DFT results

| crystal | space group | system | measured | theory | remark | result |
|---|---|---|---|---|---|---|
| Sn3Si5Ge8 | Pm | - | - | HSE06 | - | theoretical largest eigenvalue gap in the neighborhood of the Fermi level 0.448 eV; theoretical highest occupied to lowest unoccupied eigenvalue gap 0.448 eV |
| LiScTi2O6 | #26 | substitutional Mg impurity at the Li site, 1 in 4 | - | PBEsol | - | theoretical largest eigenvalue gap in the neighborhood of the Fermi level 3.242 eV; theoretical highest occupied to lowest unoccupied eigenvalue gap 0.000 eV |
| InGa3Al2P6 | #5 | neutral In interstitial, 36-atom cell | - | r²SCAN | - | theoretical largest eigenvalue gap in the neighborhood of the Fermi level 1.210 eV; theoretical highest occupied to lowest unoccupied eigenvalue gap 0.000 eV |
| K2ThSnSe4 | #10 | neutral Th-on-K antisite defect (site 2 of 2), 32-atom cell | - | HSE06 | - | theoretical largest eigenvalue gap in the neighborhood of the Fermi level 0.879 eV; theoretical highest occupied to lowest unoccupied eigenvalue gap 0.000 eV |
| Na2In2SiS6 | #9 | substitutional Sb impurity at the S site (site 1 of 6), 1 in 24 | undoped Na2In2SiS6 (monoclinic, Cc): band gap = 3.27 eV | HSE06 | - | theoretical largest eigenvalue gap in the neighborhood of the Fermi level 1.871 eV; theoretical highest occupied to lowest unoccupied eigenvalue gap 1.871 eV; net spin magnetic moment per cell 1 Bohr magnetons; largest single-site spin moment (m_max) 0.433 Bohr magnetons |
| ilmenite-type CaSnO3 | - | - | band gap = 4.4 eV (powder, optical absorption) | PBE0 | - | theoretical largest eigenvalue gap in the neighborhood of the Fermi level 5.521 eV; theoretical highest occupied to lowest unoccupied eigenvalue gap 5.521 eV |
| Cd3HgZnS5 | #1 | - | - | vdW-DF-C09 | - | theoretical largest eigenvalue gap in the neighborhood of the Fermi level 0.813 eV; theoretical highest occupied to lowest unoccupied eigenvalue gap 0.813 eV |
| Pb3SnS4 | #11 | substitutional Li impurity at the Pb site (site 2 of 3), 1 in 12 | - | HSE06 | - | theoretical largest eigenvalue gap in the neighborhood of the Fermi level 0.430 eV; theoretical highest occupied to lowest unoccupied eigenvalue gap 0.000 eV |
| stannite-type Cu2CdSnTe4 | - | - | - | HISS | doubtful | theoretical largest eigenvalue gap in the neighborhood of the Fermi level 0.974 eV |
| TlAlI4 | #14 | substitutional Te impurity at the I site (site 1 of 4), 1 in 16 | - | TASK | doubtful: the moment doesn't fit the electron count, so bands are partly filled on this k-mesh | theoretical largest eigenvalue gap in the neighborhood of the Fermi level 2.971 eV; theoretical highest occupied to lowest unoccupied eigenvalue gap 1.429 eV |
| Ga7AlTe4Se4 | #156 | substitutional Ge impurity at the Ga site (site 5 of 7), 1 in 21 | - | CAM-B3LYP | - | theoretical largest eigenvalue gap in the neighborhood of the Fermi level 1.399 eV; theoretical highest occupied to lowest unoccupied eigenvalue gap 0.604 eV; largest single-site spin moment (m_max) 0.083 Bohr magnetons |
| Zn6SSe5 | #25 | substitutional Te impurity at the Se site (site 2 of 3), 1 in 10 | - | B1WC | - | theoretical largest eigenvalue gap in the neighborhood of the Fermi level 2.217 eV; theoretical highest occupied to lowest unoccupied eigenvalue gap 2.217 eV |